Crystal, Symmetry, System, Method, Remark, Result, measured
ordered Cs0.5K0.5CaBi, P4mm, -, PET-OMat-S (machine-learned potential), -, lowest zone-centre optic mode frequency (negative when imaginary) 41.19 1/cm, -
CCsN, Pmmn, -, r2SCAN-L, doubtful, reciprocal of the direction-averaged inverse hole effective mass 2.429 m₀, -
CaIrS6Sr2, P21/c, -, DFT-PBEsol, -, density of states N(E) averaged over approximately EF ± 0.4 eV 0.623 states/eV per atom; G_Hill 24.12 GPa; isotropic Young's modulus in the Voigt–Reuss–Hill (VRH) scheme 63.28 GPa; VRH Poisson's ratio 0.312; longitudinal wave speed cL in a polycrystal 4.392 km s⁻¹; polycrystalline transverse sound velocity 2.297 km s⁻¹, -
Ba2In, P-62m, -, DFT-PBEsol, without LO-TO splitting, ω_max(Γ) 104 1/cm, -
Sb2Tl, P6/mmm, -, DFT (LDA), -, V/N 27 Å^3/atom, -
Ca3Au2Cd2Sb4, P-3m1, -, DFT-r2SCAN, -, D_calc 6.813 g cm⁻³; average distance from each atom to its closest neighbor 2.924 Å; a 4.662 Å; unit cell dimension c 15.87 Å; average Cd-site bond length (4 nearest neighbors) 2.905 Å, -
TiMnPd6, P4/mmm, at 10 GPa, SevenNet-l3i5 (machine-learned potential), -, G_Hill 75.11 GPa; isotropic Young's modulus in the Voigt–Reuss–Hill (VRH) scheme 202.1 GPa; stiffness matrix element C11 276.9 GPa; stiffness matrix element C12 181.7 GPa; stiffness matrix element C13 184.8 GPa; stiffness matrix element C33 306.1 GPa, -
BiPSSr4, I4mm, -, DFT-r2SCAN, -, V/N 35 Å^3/atom, -
SSeSnZn, P3m1, "+3% (0001) biaxial strain, out-of-plane dimension fixed", GW (G0W0@PBEsol), -, theoretical energy band gap 1.2 eV, -
Pt2Si2Zr, I4/mmm, -, MS1, -, density of states N(E) averaged over approximately EF ± 0.2 eV 0.644 states/eV per atom, -
AlIrO4, I41md, at 10 GPa, DFT-PBEsol, -, density of states N(E) averaged over approximately EF ± 0.4 eV 0.309 states/eV per atom, -
Bi3O4At, P4/mmm, -, r2SCAN+rVV10, -, median energy of optical transitions 5.344 eV, -
InBi, P4/nmm, -2.4% biaxial strain in the (100) plane, r2SCAN+D3(BJ), doubtful, density of states N(E) averaged over approximately EF ± 0.2 eV 0.247 states/eV per atom; average Fermi velocity 6.242 10⁵ m/s, -
Mg2Zn2S3Se, R3m, -, DFT-HSE06, -, theoretical Eg (direct) 3.097 eV; median energy of optical transitions 7.597 eV, -
C20H10N2, P-1, at 4.5 GPa, r2SCAN+D4, -, V/N 8 Å^3/atom, "C20H10N2 (P-1) at ambient pressure: volume = 10.24 Å³/atom (100 K, diffraction)"
Co4PtNi4, I4/mmm, -, SevenNet-l3i5 (machine-learned potential), -, formation energy per atom -0.1 eV per atom, -
Mn3Al2Ge, Cmmm, -, HSEsol, -, theoretical energy band gap 0.0 eV, -
As6FePt, C2/m, -, TPSSh, doubtful, theoretical Eg (direct) 0.335 eV, -
LaH2Br, R-3m, -, rev-vdW-DF2, -, V/N 18 Å^3/atom, -
AlNi7, P2/m, -, DFT-r2SCAN, -, D_calc 8.401 g cm⁻³; average distance from each atom to its closest neighbor 2.459 Å; a 4.234 Å; lattice constant b 2.535 Å; unit cell dimension c 8.228 Å; angle between the a and c axes of the conventional cell 101.5 deg, -
BaMn4P4Y, P4/mmm, at 6 GPa, DFT-r2SCAN, doubtful, orbital magnetic moment of the most magnetic element 0.023 μ_B, -
InPd6Sn2, C2/m, -, DFT-PBEsol, -, formation energy per atom -0.5 eV per atom, -
Co4Fe5Mn, P4/mmm, -, DFT-PBEsol, -, density of states N(E) averaged over approximately EF ± 0.2 eV 0.902 states/eV per atom; spin polarization near the Fermi level -24.03 %; maximum atom-resolved spin moment 2.708 μ_B, -
InNb15, Pm-3m, -, DFT-r2SCAN, -, V/N 18 Å^3/atom, -